Calculated properties

We ran r²SCAN+rVV10 on InHf4Te8 (space group R-3m) and found that its density of states at the Fermi level is 0.34 per eV per atom. We ran r2SCAN on hexagonal SrMg3Pd2 (space group P6/mmm, no. 191) and found that its mean net atomic charge of Sr from Bader analysis is 1.29 e, its mean net atomic charge of Mg from Bader analysis is 1.29 e and its mean net atomic charge of Pd from Bader analysis is -2.58 e. We ran r²SCAN+rVV10 on C6H9Cl3N2O5Sn (space group P-1) and found that its volume is 12.4 Å³/atom. In experiments on C6H9Cl3N2O5Sn (P-1), the volume is 12.87 Å³/atom (120 K, diffraction). When monoclinic Pd4Cu2Au5 (space group C2/m, no. 12) is calculated with r2SCAN, the 4d-projected electron count per Pd site in the occupied bands is 9.4, the centre of gravity of the occupied Pd 4d states with respect to the Fermi energy is -2.26 eV, the 3d-projected electron count per Cu site in the occupied bands is 9.8, the centre of gravity of the occupied Cu 3d states with respect to the Fermi energy is -2.09 eV, the 5d-projected electron count per Au site in the occupied bands is 9.7 and the centre of gravity of the occupied Au 5d states with respect to the Fermi energy is -4.16 eV. We ran r2SCAN on rhombohedral Mg2HfCo9 (space group R-3m, no. 166) and found that its nearest-neighbour Co–Co distance is 2.37 Å, its distance between the nearest hafnium and cobalt atoms is 2.77 Å and its distance between the nearest magnesium and cobalt atoms is 2.79 Å. When orthorhombic AsPO4 (space group Pnma, no. 62) is calculated with r²SCAN+rVV10, the elastic constant C44 is 30.9 GPa, the elastic constant C55 is 29.1 GPa and the elastic constant C66 is 17.7 GPa. We ran r2SCAN on orthorhombic Ag6Zn6Bi (space group Immm, no. 71) and found that its resistivity–mean free path product along the worst axis is 23.5 ×10⁻¹⁶ Ω m². When RbBeTiSe3 (space group P21/m) is calculated with HSE06, the theoretical direct gap Eg^dir is 1.11 eV.